{"formula": "AgWF7", "sg": "R3", "xc": "r2SCAN+rVV10", "shear modulus [GPa]": 9, "Young modulus [GPa]": 25}
{"formula": "CaAgP", "sg": "P-62m", "xc": "r2SCAN", "shear modulus [GPa]": 45, "Young modulus [GPa]": 112}
{"formula": "AcCuSn", "sg": "I4_1md", "xc": "r2SCAN", "shear modulus [GPa]": 27.1, "Young modulus [GPa]": 71.5}
{"formula": "omega-Ti", "measured": "shear modulus = 60 GPa (polycrystal, resonant ultrasound), Young's modulus = 152 GPa (polycrystal, resonant ultrasound)", "xc": "r2SCAN", "shear modulus [GPa]": 70.5, "Young modulus [GPa]": 177}
{"formula": "LaCoGe3", "sg": "I4mm", "xc": "r2SCAN", "shear modulus [GPa]": 59.4, "Young modulus [GPa]": 149}
{"formula": "CsAuS3", "sg": "P21/m", "xc": "r2SCAN+rVV10", "shear modulus [GPa]": 8, "Young modulus [GPa]": 21}
{"formula": "FeO(OH)", "sg": "Pca2_1", "xc": "r2SCAN", "shear modulus [GPa]": 83, "Young modulus [GPa]": 211}
{"formula": "Cu2O3", "sg": "Fdd2", "xc": "r2SCAN+rVV10", "shear modulus [GPa]": 57, "Young modulus [GPa]": 149}